* CrGe (P213), (001) plane strained biaxially by +1.5%: MACE-MPA-0 (machine-learned potential) (remark: without LO-TO splitting) highest zone-center phonon frequency 245 cm-1
* cubic CdCsCl3: PBEsol (remark: without LO-TO splitting) highest zone-center phonon frequency 235 cm-1
* Ga2CdNb (P4/mmm), keeping the HfCdGa2 lattice: PBEsol (remark: without LO-TO splitting) highest zone-center phonon frequency 192 cm-1
* BaSbO3 (R-3), (11-20) biaxial strain, ε∥ = -2.25%, ε⊥ = 0: r²SCAN (remark: without LO-TO splitting) highest zone-center phonon frequency 639 cm-1; vs measured: unstrained BaSbO3 (breathing-distorted cubic perovskite, Fm-3m): highest zone-centre phonon = 672 cm⁻¹ (powder, Raman scattering)
* TiNH (F-43m): HSE06 (remark: without LO-TO splitting) highest zone-center phonon frequency 1162 cm-1
* In2NiLaSi (Imm2): PBEsol (remark: without LO-TO splitting) highest zone-center phonon frequency 323 cm-1
* PtCo3Fe2 (P4mm): r²SCAN (remark: without LO-TO splitting) highest zone-center phonon frequency 279 cm-1
* La2PdSi3 (Pmm2), +2% biaxial strain in the (001) plane: PBEsol (remark: without LO-TO splitting) highest zone-center phonon frequency 403 cm-1
* MgCa3F8 (Immm): r²SCAN (remark: without LO-TO splitting) highest zone-center phonon frequency 473 cm-1
* AlGa2InP4 (P3m1), keeping the InGa2AlAs4 lattice: r²SCAN (remark: without LO-TO splitting) highest zone-center phonon frequency 394 cm-1
* TaInSe4 (P2/c), uniaxially strained by -1% along [100]: PBEsol (remark: without LO-TO splitting) highest zone-center phonon frequency 225 cm-1
* ordered Ge0.3Si0.7 (Imm2), uniaxially strained by -0.5% along [010]: r²SCAN (remark: without LO-TO splitting) highest zone-center phonon frequency 504 cm-1; vs measured: Ge0.3Si0.7 (alloy, Fd-3m): highest zone-centre phonon = 499 cm⁻¹ (film, Raman)